Calculations on the Pd-In compound Pd₇In (I4/mmm, tetragonal) with r²SCAN yield an energy of formation of -0.25 eV per atom.
Calculations on Sr₂BN₂F (Pnma, orthorhombic) with r2SCAN+U ΔSCF, scaled to measurement yield an estimated energy of Ce³⁺'s lowest 4f-5d absorption of 2.82 eV.
Calculations on monoclinic SiAs with optB86b-vdW yield a net moment of 0.00 μB per atom.
Calculations on AgZn₂BO₄ (I4̄2m, tetragonal) with r²SCAN yield an energy of formation of -1.63 eV per atom.
Calculations on the (110) surface of magnesium iron chromium oxide MgFe₃Cr₈O₁₆ (P4̄m2, tetragonal) with r²SCAN (remark: may be polar) yield a surface energy of 1.54 J/m².
With r²SCAN, we obtain for the (121) surface of LaCrO3 (Pnma) a surface energy of 1.47 J/m².
With r²SCAN, we obtain for Y7Al24CrO48 (C2) a bulk modulus of 170 GPa.
Calculations on the (110) surface of Sc-Ti-Co compound Sc₄TiCo₅ (P4/mmm, tetragonal) (no spin) with r2SCAN+rVV10 yield a surface energy of 2.15 J/m².
With r²SCAN, we obtain for the Zr-Mn-Zn compound Zr₆MnZn₅ (Immm, orthorhombic) a shear modulus of 49 GPa and a Young's modulus of 129 GPa.
With an optimally tuned hybrid (PBE-based), we obtain for scheelite-type HfGeO₄ a tuned share of exact exchange at short range of 27.5 % and a spread of the Wannier function that it's tuned on of 1.01 Å².
Calculations on a neutral O vacancy in Ru2O5 (C2/c) with r2SCAN with the RPA's correction yield an energy of a vacancy of O with the RPA's correction of 2.30 eV.
Calculations on the (210) surface of gadolinium rhodium telluride GdRhTe (F4̄3m, cubic) with r²SCAN yield a surface energy of 1.04 J/m².
With r²SCAN, we obtain for the manganese iron boride MnFeB₂ (P2₁/m, monoclinic) a net moment of 1.04 μB per atom. Experiment gives MnFeB2 (alloy, Pnma) a saturation moment per atom of 0.6816 μB (magnetometry).
With r²SCAN, we obtain for the (001) surface of Ti-Cr-Al compound Ti₃CrAl₂ (Cmmm, orthorhombic) an adsorption energy of H by r2SCAN of -0.89 eV, an adsorption energy of OH by r2SCAN of -2.095 eV and an adsorption energy of H less that of OH by r2SCAN of 1.21 eV.
Calculations on Nb₂GeC MAX phase(0001) surface (slab: large) with RPBE yield an adsorption energy of O by RPBE of -2.148 eV.
With r2SCAN+U, we obtain for the (110) surface of iron aluminum titanium oxide FeAlTiO₅ (Cmc2₁, orthorhombic) (on: anion) an adsorption energy of CH3 on an anion of 0.40 eV.
With r²SCAN, we obtain for the Gd-Ru-Cd compound Gd₂RuCd (P4/mmm, tetragonal) a largest atomic moment of 7.16 μB, a magnetisation of 1.80 T and a size of the spin polarisation at Fermi level of 9 %.
Calculations on the (112̄0) surface of Fe-Co-Ga compound Fe₂Co₃Ga (P3̄m1, trigonal) with r²SCAN yield a surface energy of 2.43 J/m².
With r2SCAN+rVV10, we obtain for Cu₈Mg₁₆PdIn₇Se₃₂ (P1, triclinic) a bulk modulus of 55 GPa.
With r²SCAN, we obtain for the Ni-Ga compound Ni₈Ga (I4/mmm, tetragonal) an energy of the cheapest swap of two unlike atoms of -0.03 eV.
With r²SCAN, we obtain for Sc₂Si₃O₉ (P6₃/mcm, hexagonal) (remark: without LO-TO splitting) a top optical phonon of 1120 cm⁻¹.
Calculations on ordered Cu₃Sn₀.₅Ge₀.₅ (Pmm2, orthorhombic) with r²SCAN yield a net moment of 0.00 μB per atom.
With r2SCAN+U, we obtain for ScVO4 (P2/c) a shear modulus of 48 GPa and a Young's modulus of 130 GPa.
Calculations on ordered Mg₀.₂Hg₀.₈Te(100) surface (I4̄m2, tetragonal) with r2SCAN+rVV10 yield a surface energy of 0.30 J/m².
Calculations on the Sc-Mn-Pt compound ScMnPt₂ (P4/mmm, tetragonal) with r²SCAN yield an energy of formation of -1.05 eV per atom.
Calculations on LaYO2(O2) (Cm) with G0W0 from r2SCAN yield a calculated band gap by G0W0 of 6.15 eV.
With r²SCAN, we obtain for the Sr-Rh-Cu compound Sr₂Rh₂Cu (Immm, orthorhombic) a volume of 22.2 Å³ per atom.
Calculations on AsPO₅ (P2₁2₁2₁, orthorhombic) with HSE06 yield a volume of 11.3 Å³ per atom. In the lab, it shows a volume of 11.14 Å³/atom (diffraction).
Calculations on the La-Zn compound La₂Zn₁₇ (R3̄m, rhombohedral) with r²SCAN yield a net moment of 0.00 μB per atom.
Calculations on the (112) surface of lanthanum platinum zinc silicide La₂Pt₄ZnSi₃ (P4̄m2, tetragonal) with r²SCAN yield an adsorption energy of whole H2S in r2SCAN of -0.67 eV.
With r²SCAN, we obtain for Ga₁₆Al₁₆SbAs₃₁(112) surface (Fmm2, orthorhombic) a surface energy of 0.78 J/m².
Calculations on GdVO4 (I41/amd) with HSE06 yield a calculated band gap of 4.52 eV.